{"formula": "LiFeP", "sg": "P4/nmm", "xc": "PBEsol", "average volume per atom [Å³ per atom]": 12.9}
{"formula": "AlInO3", "sg": "R3c", "xc": "PBEsol", "average volume per atom [Å³ per atom]": 10.2}
{"formula": "Al3Cu", "sg": "Pm-3m", "xc": "r2SCAN", "average volume per atom [Å³ per atom]": 14.7}
{"formula": "Al4O10SiSn", "sg": "Amm2", "xc": "LDA", "average volume per atom [Å³ per atom]": 10.0}
{"formula": "sulfur", "sg": "C2", "xc": "LDA", "remark": "doubtful: it relaxed to a cell whose proportions differ from the given one's by over 8%", "average volume per atom [Å³ per atom]": 20.7, "experiment": "S (Fddd): volume 25.76 Å³/atom (298 K, diffraction)"}
{"formula": "magnesium metastannate", "sg": "R32", "xc": "PBE+D3(BJ)", "average volume per atom [Å³ per atom]": 11.7}
{"formula": "α-quartz SiO2", "sg": "P3221", "xc": "rigid-ion Morse (force field)", "average volume per atom [Å³ per atom]": 12.7, "experiment": "volume 12.54 Å³/atom (diffraction)"}
{"formula": "Ge2TeSe", "sg": "R3m", "xc": "PET-OMat-S (machine-learned potential)", "average volume per atom [Å³ per atom]": 26.1}